Simulation summary

- β-strontium disilicide (space group I41/amd, #141), uniaxially strained by +1.2% along [001]: CHGNet 0.3.0 (machine-learned potential) E_strain 0.369 meV per atom, uniaxial normal stress (compression negative) 0.416 GPa
- InGaP2 (space group R-3m): PBEsol (remark: without LO-TO splitting) maximum zone-center phonon frequency (no LO-TO splitting) 257 cm^-1 [lab value: InGaP2 (alloy, F-43m): highest zone-centre phonon = 372 cm⁻¹ (infrared transmission)]
- CoAl7 (space group P-6m2, #187): EAM (force field) (remark: doubtful: it relaxed to a cell whose proportions differ from the given one's by over 8%) incompressibility 84 GPa
- BaTiO2S (space group P4/mmm): GW (G0W0 from PBE) (remark: doubtful: the step to a band edge, which was taken from another method's bands, may not hold here) computed energy gap 1.57 eV
- InGaAs2 (space group R-3m, #166): LDA volume per atom 20.2 A^3/atom
- K5AgTe3 (space group P-62m): PW91 volume per atom 44.3 A^3/atom
- SnGe3 (space group R3m, #160): LAK electronic DOS in a window of about ±0.2 eV centered on the Fermi energy 0.030 states/eV per atom
- W2SeTe3 (space group P-6m2), P3m1 order with 15% unlike pairs: optB88-vdW (remark: doubtful: it includes the strain energy of another functional's geometry) total energy with respect to the P3m1 configuration with 20% unlike-atom pairs 2.630 meV per atom
- Sn6S3SeTe2 (space group C2/m, #12): PET-MAD-S 1.6 (machine-learned potential) formation enthalpy -0.35 eV per atom
- In4Sb3I3 (space group P2/m, #10), (001)-plane biaxial strain: -1.5%: WC volume per atom 32.6 A^3/atom
- Hg2STe (space group P-4m2, #115): PBEsol0 computed energy gap 0.57 eV
- PtSe2 (platinum diselenide), isolated sheet, uniaxial strain εyy = +0.5%, y in-plane and ⊥ shortest lattice vector: PBEsol computed energy gap 1.33 eV
- Pt3NiSi4 (space group Pm, #6), (001)-plane biaxial strain: -2%: PET-OMAD-S (machine-learned potential) E_strain 9.743 meV per atom, mean in-plane stress σ∥ (positive = tensile) -5.702 GPa
- Li4Mg2SiSn (space group Cmm2, #35), uniaxially strained by +2% along [001]: MACE-MPA-0 (machine-learned potential) E_strain 0.522 meV per atom, uniaxial normal stress (compression negative) 0.438 GPa
- InGaN2 (space group P3m1, #156): PBEsol volume per atom 13.4 A^3/atom
- beta1-PdZn, uniaxially strained by -1% along [100]: PBEsol computed energy gap 0.00 eV
- K2SnBr6 (potassium hexabromostannate) (space group P21/c, #14): PBEsol computed energy gap 1.71 eV
- CaZnCl4, sheet: PBE conduction band minimum below the vacuum level 3.88 eV
- C2Si (space group P3m1, #156): PBE (remark: without LO-TO splitting) maximum zone-center phonon frequency (no LO-TO splitting) 1104 cm^-1
- HfTi3O8 (space group C222, #21), pressurized to 12 GPa: PBEsol computed direct gap Eg,dir 2.159 eV
- Ba2SeS (space group P4/mmm, #123), +3.6% biaxial (001) strain at constant perpendicular cell length: MACE-MPA-0+D3(BJ) (machine-learned potential) lowest q = 0 optical phonon frequency ν_opt (minus sign if imaginary) 53.87 cm^-1
- GaAl5Sb6 (space group Pm, #6): PBEsol formation enthalpy -0.11 eV per atom
- Mo2WS5Se (space group P3m1, #156): rVV10 computed energy gap 0.71 eV
- SnSi4C5 (space group I-4m2, #119), [100]–[001] shear strain: +5.4%: PBE+D3(BJ) (remark: doubtful) direction-averaged hole mass mh (harmonic mean) 0.704 m0